GFN1-xTB (tight binding) run on WSeS (space group Cm) finished: mean atomic volume = 17.7 Å^3/atom
LDA run on 3R-MoSSe (space group R3m) (remark: doubtful: it includes the strain energy of another functional's geometry) finished: formation energy = -0.90 eV per atom
PBE run on ordered MoTe0.5Se1.5, ultrathin sheet (remark: doubtful: it includes the strain energy of another functional's geometry) finished: alloy formation energy referenced to the corresponding MoTe2 and MoSe2 sheets = -19.31 meV per atom
PW91 run on Sr6AlGaN6 (space group P-6) finished: CBM effective mass = 0.19 m_e
PBE run on Cd3Mg2ZnS4Se2 (space group P3m1) finished: mean atomic volume = 25.3 Å^3/atom
PBEsol run on B2 ScAl (space group Pm-3m) finished: isotropic Poisson ratio (VRH) = 0.266
PET-OMat-S (machine-learned potential) run on Ga3AlPSb3 (space group Cm) finished: incompressibility = 51 GPa
PBEsol run on In2AsSb (space group Cm), (010) surface, 8.5 Å film finished: average nearest-neighbor distance = 2.748 angstrom, geometric slab thickness excluding atomic radii = 6.112 angstrom, minimum atomic pair distance r_min = 2.650 angstrom
LDA run on Ti2MoAl (space group Fm-3m) finished: formation energy = -0.36 eV per atom
LDA run on HfTaC2 (space group R-3m), (11-20) surface, 9.5 Å film finished: surface energy per unit area = 4.00 J m⁻²
PBEsol run on Cr2TiS4(001) surface (space group C2/m), 5.3 Å film finished: net spin moment = 0.46 μB/atom
LDA run on Co2PdNi2(110) surface (space group I4mm), 3.5 Å film finished: net spin moment = 1.09 μB/atom
PBEsol run on WC (space group Fm-3m) finished: incompressibility = 392 GPa; vs measured: WC (WC type, P-6m2): bulk modulus = 384 GPa
MEAM (force field) run on CoCu3 (space group Pm-3m) finished: lowest zone-centre optic mode frequency (negative when imaginary) = 155.0 cm^-1
PET-MAD-S 1.6+D3(BJ) (machine-learned potential) run on Zn3Si2GeN6 (space group P31m) finished: elastic stiffness c44 = 81.01 GPa, isotropic Poisson ratio (VRH) = 0.266, longitudinal acoustic velocity (polycrystalline average) = 7.710 km/s, isotropic aggregate VS = 4.353 km/s, elastic Debye temperature θD = 654.9 K
MACE-MPA-0+D3(BJ) (machine-learned potential) run on Cd5S2SeTe2 (space group Cm), neutral vacancy on the Te sublattice (site 1 of 2), 30-atom cell, from the pure elements finished: E_form = 2.02 eV
TPSS run on MgZn2Se3 (space group Imm2), (010) surface, 6.1 Å film finished: ionization potential (IP) = 6.14 eV
PBEsol run on rutile-type ZrO2 (space group P42/mnm), N substituting for O, 1 in 16 finished: net spin magnetisation per cell = 0.999 μB
PBEsol run on ordered Hf0.25Zr0.75S2 (space group P1), neutral vacancy on the Zr sublattice (site 1 of 3), 24-atom cell finished: avg. 1NN radial relaxation around the defect (+ outward, − inward) = 0.193 angstrom, displacement d_max of the most displaced host atom = 1.213 angstrom
r2SCAN run on HCdOCl (space group P63mc) finished: formation energy = -1.29 eV per atom; vs measured: formation enthalpy = -498 kJ/mol (powder, 298 K, observed value from the National Bureau of Standards thermochemical tables)
PET-OMat-S (machine-learned potential) run on TiSSe, neutral vacancy on the S sublattice in a sheet, 36-atom cell, from the pure elements finished: E_form = 1.66 eV
HSE06@PBE run on monoclinic In2Ge2O7(110) surface, 15.9 Å film finished: calculated direct gap Eg,dir = 3.347 eV; vs measured: bulk In2Ge2O7 (C2/m): band gap = 4.43 eV
SCAN run on HgIn2Te4 (space group I-42m) finished: mean atomic volume = 35.1 Å^3/atom; vs measured: HgIn2Te4 (I-4): volume = 33.81 Å³/atom (diffraction)
PBEsol run on bct Sn (space group I4/mmm) finished: near-Fermi-level density of states (DOS, window half-width ≈ 0.2 eV) = 0.539 states/eV per atom, average electron speed at the Fermi level = 14.88 10⁵ m/s
PBEsol run on hcp Ge(0001) surface, 10.0 Å film finished: electron work function = 4.39 eV; vs measured: Ge (cubic, Fd-3m): work function = 4.8 eV (300 K)
PBE run on GaAl2As3, (010) surface slab, about 12 Å thick ({110} on the underlying cubic axes) finished: E_vac − E_CBM = 4.08 eV
PBE run on Sn3Se2Te(100) surface (space group Immm), 6.5 Å film finished: surface energy per unit area = 0.39 J m⁻²
PBE run on YSc2N3 (space group C2/m), O substituting for N (site 1 of 2), 1 in 15 (remark: doubtful) finished: ΔE_sub = -3.29 eV
r2SCAN+SOC run on NbWCN(11-20) surface (space group P3m1), 7.3 Å film (remark: doubtful: it includes the strain energy of another functional's geometry) finished: surface energy per unit area = 3.46 J m⁻²
PBE run on FeNi(11-20) surface (space group R-3m), 7.6 Å film finished: near-Fermi-level density of states (DOS, window half-width ≈ 0.2 eV) = 1.108 states/eV per atom, near-EF spin polarization = -63.21 %, maximum site-projected spin moment = 2.937 μB
LDA run on 2H-SnS2 (space group P-3m1), ultrathin sheet, 2 layers finished: E_vac − E_CBM = 5.57 eV; vs measured: SnS2 (P-3m1): electron affinity = 4.16 eV (single crystal, 300 K, slight surface contamination, possible band bending, XPS and IPES)
PBEsol run on TiO2(B), (100)-oriented surface, 17.5 Å film finished: ionization potential (IP) = 7.51 eV; vs measured: TiO2 (phase not stated): ionisation energy = 7.3 eV